Within HSE, ordered Ge0.5Si0.5O2 (F-43m) (remark: without LO-TO splitting) is found to have a highest Γ-point phonon frequency of 1178 cm⁻¹.
Within r2SCAN+D3(BJ), InAlS2Se (Cmc21) (-1.5% biaxial strain in the (010) plane) is found to have an electron band mass of 0.32 mₑ.
Within HSE, LiCrTe2 (P-3m1) (spins parallel) is found to have a largest atomic spin magnetic moment of 3.307 μ_B. As measured, LiCrTe2 (P-3m1) has an ordered moment of 3.09 μB (for Cr, 1.8 K, neutron powder diffraction).
Within MACE-MPA-0 (machine-learned potential), V2TaGe6 (C222) is found to have a formation enthalpy of -0.18 eV atom⁻¹.
Within HLE16, BaAl2GeO6 (R-3) is found to have an electron band mass of 0.57 mₑ.
Within GGA-PBEsol, C4H12Cl2CoN20 (P4nc) (external pressure of 16 GPa) is found to have an electron band mass of 0.98 mₑ.
ordered Cs2Tl2Te2Se0.5S0.5 (P-1) ((001) in-plane biaxial strain of -2.25%, no out-of-plane cell relaxation) was studied in GGA-PBEsol, where its strain-induced change in total energy equals 4.699 meV atom⁻¹ and its direction-averaged in-plane stress σ_ip (positive for tension) equals -0.833 GPa.
Within GGA-PBEsol, Eu2PBr (R-3m) is found to have a magnetic moment per atom of 3.47 μ_B/atom.
Cs2Zn2BiP (P-6m2) was studied in HSE, where its calculated E_gap equals 0.00 eV.
Within r²SCAN, Y4Ir7Pb6 (Im-3m) (with the lattice vectors of Y4Ir7Ge6) is found to have an average nearest-neighbor distance of 2.684 Å and a ⟨d_NN⟩ (Pb site, 5-fold coordination) of 2.626 Å.
fcc Ar (Fm-3m) was studied in DFT-LDA, where its median photon energy of the optical transitions equals 14.20 eV.
Mg4GaSn5 (P4/mmm) (uniaxial [110] strain of +3%) was studied in GGA-PBEsol, where its density of states within about 0.2 eV of the Fermi energy equals 0.433 states/eV per atom, its strain-induced change in total energy equals 1.415 meV atom⁻¹ and its uniaxial stress σ (positive in tension) equals 0.508 GPa.
Within r²SCAN, U2Co3Al (P63/mmc) is found to have a volume per atom of 14.2 Å3/atom.
Within HSE, KBaTeF (P4/nmm) is found to have a calculated E_gap of 2.96 eV.
Within GGA-PBEsol, PbSi5 (Fmm2) (uniaxial [100] strain of -2%) is found to have a density of states within about 0.4 eV of the Fermi energy of 0.170 states/eV per atom, a strain-induced change in total energy of 2.769 meV atom⁻¹ and a uniaxial stress σ (positive in tension) of -1.655 GPa.
Sn4Ge2Se3Te3 (P2/m) (external pressure of 4 GPa) was studied in GGA-PBEsol, where its volume per atom equals 25.2 Å3/atom.
Rb2SnSeTe (P21/m) was studied in optB88-vdW, where its calculated smallest direct gap equals 1.165 eV.
PdPtB (Fdd2) was studied in GGA-PBEsol, where its B_0 equals 222 GPa.
TiZrSnS6 (R-3) (ordered, space group R-3, 0% unlike pairs) was studied in PBE0 (remark: doubtful: it includes the strain energy of another functional's geometry), where its energy per atom referenced to the R3 atomic arrangement equals -16.71 meV atom⁻¹.
Zr4SnC2Se (P-6m2) ((0001) in-plane biaxial strain of -0.75%) was studied in SevenNet-l3i5 (machine-learned potential), where its strain-induced change in total energy equals 1.372 meV atom⁻¹ and its direction-averaged in-plane stress σ_ip (positive for tension) equals -1.720 GPa.
Co4Pd3Cu (Immm) was studied in MACE-MPA-0 (machine-learned potential), where its wavenumber of the lowest-lying optical phonon at the Brillouin zone centre (negative if imaginary) equals 88.87 cm⁻¹.
Within r²SCAN, PdRh3Ni4As2P2 (P1) is found to have a volume per atom of 12.7 Å3/atom.
RuCoNiCu2Al5 (Amm2) (uniaxial [001] strain of -3.6%) was studied in PET-OMat-S (machine-learned potential), where its volume per atom equals 12.5 Å3/atom.
Mn2Pd3Al (P4mm) was studied in GGA-PBEsol, where its magnetic moment per atom equals 1.30 μ_B/atom.